DFT results

Task: estimate the OFR2 result for orthorhombic Hf₂Zr₂CN in Cmmm.
Answer: DOS near EF (about ±0.2 eV) 0.514 states/eV per atom

Q: What does SOGGA give for cubic RuPdAs in F4̄3m?
A: The lowest zone-centre optic mode frequency (negative when imaginary) is 217.2 1/cm.

Q: What does PBEsol give for Cu4P in I4/m (on the lattice of Cu4As)?
A: The DOS near EF (about ±0.2 eV) is 0.319 states/eV per atom.

Q: What does r2SCAN+rVV10 give for orthorhombic ZrFe₃Co₂ in Imm2?
A: The DOS near EF (about ±0.4 eV) is 0.784 states/eV per atom, the spin polarisation near the Fermi level is -50.78 % and the largest local magnetic moment (spin contribution) is 3.115 μB.

Task: estimate the r2SCAN result for tetragonal Hf₂ZrAg in P4/mmm.
Answer: enthalpy of formation 0.0 eV atom⁻¹

Experiment gives unstrained HfO2 (monoclinic, P21/c) a thermal conductivity of 1.14 W/(m K).
Q: What does PET-OMAD-S (machine-learned potential) give for orthorhombic HfO₂ in Pca2₁ (-3% biaxial strain in the (001) plane)?
A: The Tr(κL)/3 at 300 K is 13.11 W/(m K) and the average lattice thermal conductivity of the isotopically pure crystal at 300 K is 13.16 W/(m K).

Task: estimate the DD-r2SCANH result for monoclinic ordered CaCu₂Te₁.₅Se₀.₅ in Cm (at 1.5 GPa).
Answer: calculated direct band gap 1.733 eV

Task: estimate the SCAN result for rhombohedral Zr₂CS in R3m.
Answer: enthalpy of formation -1.6 eV atom⁻¹

Q: What does PBEsol give for rhombohedral PbSc₂RuO₆ in R3 (+2% biaxial strain in the (0001) plane)?
A: The mean atomic volume is 13 Å³/atom.

Q: What does HSE06 give for PbWO4 in Cmcm (remark: doubtful: it includes the strain energy of another functional's geometry)?
A: The energy relative to the I41/a phase is 81.21 meV atom⁻¹.

In experiments on V2MoO8 (Cmm2), the volume is 13.18 Å³/atom (diffraction).
Task: estimate the PET-OMat-S (machine-learned potential) result for orthorhombic V₂MoO₈ in Cmm2.
Answer: mean atomic volume 14 Å³/atom

Q: What does PBEsol give for trigonal Ca₃Se₂Te in P3̄m1?
A: The hole conductivity effective mass (directional harmonic mean) is 0.383 m_0, the VRH shear modulus G is 31.08 GPa, the Hill-averaged Young's modulus is 76.58 GPa, the elastic stiffness constant C11 is 86.42 GPa and the elastic stiffness constant C12 is 24.51 GPa.

Task: estimate the PBEsol result for tetragonal AgZr₃ in I4/mmm.
Answer: calculated Eg 0.0 eV

Task: estimate the PBEsol result for tetragonal ordered Mg₀.₂₅Hg₀.₅Zn₀.₂₅Se in P4̄2m (remark: without LO-TO splitting).
Answer: ω_max(Γ) 280 1/cm

Q: What does OFR2 give for ScAuAg in I4mm (-2% uniaxial strain along [110])?
A: The calculated Eg is 0.0 eV.

Task: estimate the PBEsol result for tetragonal Rb₂ZnGeSe₄ in I4̄2m.
Answer: lowest zone-centre optic mode frequency (negative when imaginary) 53.17 1/cm, mean high-frequency relative permittivity 5.717, n_avg (long-wavelength limit, mean over directions) 2.391 and extraordinary minus ordinary refractive index 0.334

Q: What does HSEsol give for tetragonal Ca₆AgAuSn₄ in I4/mmm?
A: The mean atomic volume is 26 Å³/atom.

Task: estimate the PBEsol result for HfTaW2Mo4 in P4/mmm.
Answer: lowest zone-centre optic mode frequency (negative when imaginary) 106.5 1/cm, phonon-limited in-plane resistivity ρab at 300 K 5.086 μΩ·cm, phonon-limited electrical resistivity ρc at 300 K 4.976 μΩ·cm, electron-phonon coupling strength λ 0.259 and 300 K electron mean free path 15.76 nm

Measurements on unstrained AlSb (cubic, F-43m) find a density of 4.26 g/cm³ (298 K).
Task: estimate the r2SCAN result for tetragonal AlSb in P4₂/mnm (-0.5% uniaxial strain along [110]).
Answer: unit-cell edge length a 7.517 angstrom, c-axis length 4.390 angstrom, theoretical density 3.983 g cm⁻³, average distance from each atom to its closest neighbor 2.662 angstrom, d_min(Al–first shell) 2.661 angstrom and longest Al–X distance (X = first-shell neighbor) 2.695 angstrom

Q: What does r2SCAN give for tetragonal Cu₂HgSiSe₄ in I4̄2m?
A: The K0 is 66 GPa.

Task: estimate the PBEsol result for orthorhombic Nb₄MoN₅ in Amm2.
Answer: DOS near EF (about ±0.2 eV) 0.271 states/eV per atom, VRH shear modulus G 231.1 GPa, Hill-averaged Young's modulus 567.4 GPa, νH 0.228, aggregate compressional wave velocity VP 8.776 km/s and isotropic aggregate VS 5.211 km/s

Task: estimate the DD-r2SCANH result for rhombohedral PbB₂SnO₆ in R3̄.
Answer: calculated Eg 6.2 eV

Task: estimate the MACE-MPA-0 (machine-learned potential) result for orthorhombic TaPt₂ in Cmcm (+1.5% uniaxial strain along [100]).
Answer: lowest zone-centre optic mode frequency (negative when imaginary) 48.44 1/cm

Task: estimate the MACE-MPA-0 (machine-learned potential) result for rhombohedral Al₃B₂P₃Sb₂ in R3m.
Answer: K0 91 GPa